First-principles data

When Ru: the Ru(0001) surface with 3 C and 1 O added, structure a10f35 is calculated with our DFT code (PBEsol), the energy difference ΔE with respect to the starting configuration is 0.10 eV. We ran our DFT code (PBEsol) on Si: silicon with 1 B and 1 P added, and 4 Si removed, structure 8fe38b and found that its energy difference ΔE with respect to the starting configuration is -0.66 eV. We ran r²SCAN on Pb2GaF7 in P-1 and found that its mean atomic volume is 14.8 Å3/atom. When the (11-21) facet of ThRu<sub>3</sub>B<sub>2</sub> in P6/mmm, No. 191 is calculated with RPBE, the DFT-RPBE adsorption energy E<sub>ads</sub> of N is -1.21 eV. When Bi<sub>2</sub>Hg<sub>5</sub>Si<sub>4</sub>F<sub>36</sub> in P-3m1, No. 164 is calculated with HSE06+D3, the E<sub>form</sub> is -2.28 eV atom⁻¹. When a 2H-C layer 20 µm thick doped at 4×10¹⁵ cm⁻³ is calculated with VASP (mBJ), the electrical breakdown voltage is 3790 V, the field strength for an electron impact ionisation rate of 10⁴ per cm is 6.21 MV/cm, the electron drift velocity v<sub>d</sub> at breakdown is 1.46 10⁷ cm/s and the E<sub>th</sub> for impact ionization by holes is 7.21 eV. We ran VASP (PBE, half hole) on the −1% strained F–Si–NH–Si(NH)–F dimer structure and found that its Si 2p binding energy shift of the left atom is 1.77 eV. We ran r2SCAN+rVV10 on LaAsSe in P4/nmm, No. 129 and found that its mass per unit volume is 6.44 g cm⁻³, its energy relative to competing phases is 51 meV/atom, its cohesive energy E<sub>c</sub> is 5.09 eV atom⁻¹ and its DOS at E<sub>F</sub> is 0.13 per eV per atom. When the (001) facet of Zr<sub>3</sub>V<sub>2</sub>As<sub>3</sub> in P4/nmm, No. 129 is calculated with r2SCAN+rVV10, the surface energy γ is 0.76 J/m2. In experiments on K4SnSe4 (orthorhombic), the density is 3.13 g/cm³ (single crystal, calculated from X-ray cell). We ran r2SCAN+rVV10 on K<sub>4</sub>SnSe<sub>4</sub> in Pnma, No. 62 and found that its mass per unit volume is 3.21 g cm⁻³, its energy relative to competing phases is -34 meV/atom and its cohesive energy E<sub>c</sub> is 3.20 eV atom⁻¹. We ran HSE on Zn<sub>3</sub>WCl<sub>12</sub> in P-31m, No. 162 and found that its theoretical band-gap energy is 2.69 eV. We ran RPBE on the (210) facet of PrMgSn in Pnma, No. 62 and found that its ΔE<sub>ads</sub> of undissociated N<sub>2</sub> at the RPBE level is -0.53 eV. When Nd<sub>3</sub>CuAl<sub>5</sub> in P-6, No. 174 (no spin) is calculated with r²SCAN, the mass per unit volume is 5.27 g cm⁻³ and the DOS at E<sub>F</sub> is 0.614 per eV per atom. When the (101) facet of BaNiSn in Pnma, No. 62 (no spin) is calculated with r²SCAN, the surface energy γ is 0.42 J/m2. When LiCuBr<sub>2</sub> in I4<sub>1</sub>/amd, No. 141 is calculated with r2SCAN+rVV10, the magnetic moment is 0.00 μB per atom. We ran GGA-PBE on Ti<sub>2</sub>Ta in I4/mmm, No. 139 and found that its mean atomic volume is 17.6 Å3/atom. We ran HSE on AgCuZnBr<sub>4</sub> in I-4, No. 82 and found that its theoretical min. direct gap is 2.86 eV. When AlIn<sub>3</sub>Sb<sub>4</sub> with +0.7% applied strain is calculated with golden rule with model ε(q) on k·p from HSE with spin-orbit coupling, exact exchange interpolated by composition, the log10 of the direct electron Auger coefficient C<sub>n</sub> is -29.58 cm⁶/s and the common logarithm of the Auger coefficient for the direct ehh process is -29.40 cm⁶/s. When CsSnBr<sub>2</sub>Cl in Pnma, No. 62 (gap: HSE06) is calculated with the Bethe-Salpeter equation (on r2SCAN's bands), the lowest singlet exciton binding energy from the Bethe–Salpeter equation is 0.618 eV, the splitting between the lowest singlet and the lowest bright exciton is 102 meV, the total oscillator strength of the first bright excitonic transition is 0.42 per nm³, the first bright exciton's oscillator strength in its most strongly absorbed polarisation is 1.3 per nm³ and the ΔE<sub>ST</sub> is 567.7 meV. When a phosphorus atom occupying a sulfur lattice site (PS) in KLuS<sub>2</sub> (potassium lutetium sulfide) in R-3m, No. 166 is calculated with r2SCAN+rVV10, against HSE06's band edges, the defect acceptor level above the valence band edge is 1.36 eV and the trap depth of the deepest defect level, relative to the nearest band edge is 1.36 eV. When the (0001) facet of Ba<sub>2</sub>CaPd<sub>2</sub> in R-3, No. 148 is calculated with r²SCAN, the surface energy γ is 0.50 J/m2. In experiments on ZnO (P63mc), the volume is 11.90 Å³/atom (298 K, diffraction). We ran r2SCAN+rVV10 on ZnO (zinc oxide) in P4/nmm, No. 129 and found that its mean atomic volume is 11.0 Å3/atom. When GaP, doped with 10^17.2 cm⁻³ Zn, grown at 900 °C with anion share 0.3 and 10^−2 bar of hydrogen, annealed at 500 °C is calculated with our DFT code (r2SCAN), the base-10 logarithm of the hole concentration per cm³ is 17.16, the thermal ionisation energy of the acceptor is 0.0431 eV and the dopant chemical potential relative to saturation is -1.22 eV. When the (131) facet of Li<sub>2</sub>HfO<sub>3</sub> (lithium hafnate) in C2/c, No. 15 is calculated with r²SCAN, the surface energy γ is 1.05 J/m2.